Computed values

With DFT (r2SCAN), we obtain for InGa3As4 [Amm2] a heat of formation of -0.42 eV atom⁻¹.

With DFT (PBE), we obtain for Ta3Nb3Al4 [Amm2, orthorhombic] a calculated energy gap of 0.00 eV.

Calculations on MnSbS3 [R-3, rhombohedral] (-2.4% (0001) biaxial strain, out-of-plane dimension fixed) with vdW-DF-C09 (remark: doubtful: the gap is so narrow that the bands may be inverted) yield an effective mass of electrons of 0.75 m_e.

With PBE+U+D3(BJ), we obtain for NaCuH2O2 [C2, monoclinic] (remark: doubtful) a directionally averaged hole effective mass (harmonic mean) of 2.268 m_e.

Calculations on PbGa [Pm-3m, cubic] with optB86b-vdW yield a V/N of 25.2 Å³/atom.

Calculations on Rb2PtF6 [P-3m1, trigonal] with rVV10 yield a calculated energy gap of 2.58 eV.

With PBE+D3(BJ), we obtain for ZrGeTe [P4/nmm, tetragonal] (uniaxially strained by -2.4% along [001]) a unit-cell parameter a of 3.870 angstrom, a cell length c of 8.289 angstrom, a crystallographic density D_x of 7.798 g/cm^3, an average nearest-neighbor distance of 2.839 angstrom, a distance from tellurium to the closest atom in its first coordination shell of 2.939 angstrom and a longest Te–neighbour distance in the first coordination sphere of 3.378 angstrom. As measured, unstrained ZrGeTe (P4/nmm) has a = 3.83, c = 8.6 Å (diffraction). As measured, unstrained ZrGeTe (tetragonal, P4/nmm) has a density of 7.66 g/cm³ (X-ray density).

Calculations on a 2D slab of GaGeTe with DFT-LDA yield a valence band maximum below the vacuum level of 5.19 eV.

Calculations on Ni9Cd3O16 [C2, monoclinic] with PBE+U yield a largest local magnetic moment (spin contribution) of 1.790 Bohr magnetons.

Calculations on Sr2HfZrO6 [I4/m] (-0.8% biaxial strain in the (001) plane) with hybrid DFT (HSE06) yield a calculated lowest direct bandgap of 5.573 eV.

With MACE-MPA-0 (machine-learned potential), we obtain for Cu4SnSiO8 [P2/m] a heat of formation of -1.22 eV atom⁻¹.

With PBE+D3(BJ), we obtain for NaAg4As2 [R-3m] a density of states within about 0.2 eV of the Fermi energy of 0.302 states/eV per atom.

With DFT-LDA, we obtain for Cd3PAs [Cmme, orthorhombic] a V/N of 23.6 Å³/atom.

Calculations on Mn2SSe [R-3m, rhombohedral] (+4.5% (0001) biaxial strain, out-of-plane dimension fixed) with SevenNet-0 (machine-learned potential) yield a strain energy of 33.02 meV atom⁻¹ and a mean in-plane normal stress in the tension-positive convention of 6.053 GPa.

Calculations on Sn3Zn3As4 [P-42m, tetragonal] with DFT (r2SCAN) yield a V/N of 25.6 Å³/atom.

With vdW-DF-cx, we obtain for ZnSiSb2 [P3m1, trigonal] a density of states within about 0.2 eV of the Fermi energy of 0.300 states/eV per atom.

Calculations on CrGa4 [Immm] with WC (remark: not the ground state; doubtful: it includes the strain energy of another functional's geometry) yield a heat of formation of 0.15 eV atom⁻¹.

With DFT-LDA, we obtain for PdNi [Pm-3m, cubic] a density of states within about 0.2 eV of the Fermi energy of 1.699 states/eV per atom, a Fermi velocity averaged over the Fermi surface of 2.627 10⁵ m/s, a spin polarisation near the Fermi level of -53.09 % and a largest local magnetic moment (spin contribution) of 0.730 Bohr magnetons.

Calculations on Hf2VNiSi4 [Pm] with LAK (remark: doubtful: it includes the strain energy of another functional's geometry) yield a heat of formation of -0.34 eV atom⁻¹.

With DFT (PBE), we obtain for W2MoSi6 [C2/m, monoclinic] a unit-cell parameter a of 8.498 angstrom, a unit-cell edge length b of 3.226 angstrom, a cell length c of 9.671 angstrom, a crystallographic density D_x of 8.558 g/cm^3, an average nearest-neighbor distance of 2.605 angstrom and a lattice parameter β (conventional cell) of 112.3 °.

Calculations on AgAl5S8 [F-43m, cubic] (keeping the AgAl5Se8 lattice) with DFT (PBE) yield a calculated energy gap of 0.71 eV.

With DFT (PBE), we obtain for a 2D slab of Hf3S4Se2 (uniaxially strained in-plane by +0.5%, normal to a shortest lattice vector) a valence band maximum below the vacuum level of 5.95 eV.

Calculations on PbGe2Se3 [P-3m1] (+0.8% biaxial strain in the (0001) plane) with DFT (PBEsol) yield a strain energy of 0.818 meV atom⁻¹ and a mean in-plane normal stress in the tension-positive convention of 0.745 GPa.

Calculations on TaMoS2Se2 [P3m1, trigonal] (+0.75% shear deformation between [1-100] and [11-20]) with PBE+D3(BJ) yield an average nearest-neighbor distance of 2.474 angstrom, a distance from selenium to the closest atom in its first coordination shell of 2.537 angstrom and a longest Se–neighbour distance in the first coordination sphere of 2.584 angstrom.

With r²SCAN+D4, we obtain for H2CdO2 [P-3m1, trigonal] a calculated lowest direct bandgap of 2.629 eV.

With MACE-MPA-0 (machine-learned potential), we obtain for Ta5NbN6 [R3, rhombohedral] (remark: doubtful: it relaxed to a cell whose proportions differ from the given one's by over 8%) a V/N of 12.7 Å³/atom.

With DFT (PBEsol), we obtain for CdZnTe2 [P-4m2, tetragonal] a unit-cell parameter a of 4.425 angstrom, a cell length c of 6.314 angstrom, a crystallographic density D_x of 5.814 g/cm^3, an average nearest-neighbor distance of 2.683 angstrom, a distance from cadmium to the closest atom in its first coordination shell of 2.793 angstrom and a longest Cd–neighbour distance in the first coordination sphere of 2.793 angstrom.

With DFT (r2SCAN), we obtain for WSe3 [P6/mmm] a crystallographic density D_x of 5.430 g/cm^3, an average nearest-neighbor distance of 2.463 angstrom, a unit-cell parameter a of 9.532 angstrom, a cell length c of 4.906 angstrom and a Se-site bond length averaged over the 2 nearest neighbours of 2.466 angstrom.

With DFT (PBEsol), we obtain for ScLuGa2O6 [P-3m1, trigonal] (external pressure of 5 GPa) a unit-cell parameter a of 3.326 angstrom, a cell length c of 11.55 angstrom, a crystallographic density D_x of 6.830 g/cm^3, an average nearest-neighbor distance of 1.963 angstrom and a Ga-site bond length averaged over the 5 nearest neighbours of 1.917 angstrom.

Calculations on WTi3O8 [C2/m] with PET-OMat-S (machine-learned potential) yield a V/N of 11.1 Å³/atom.

Calculations on KMgBiH6 [P3m1, trigonal] with DFT (PBEsol) yield a G_VRH of 6.30 GPa, an aggregate Young's modulus Y (VRH) of 15.78 GPa, a c11 of 18.65 GPa, a c12 of 5.62 GPa and a c13 of 5.33 GPa.

Calculations on perovskite-type RbNbO3 [Amm2, orthorhombic] with DFT (PBEsol) yield a V/N of 13.4 Å³/atom. In experiments on RbNbO3 (Amm2), the volume is 13.63 Å³/atom (300 K, diffraction).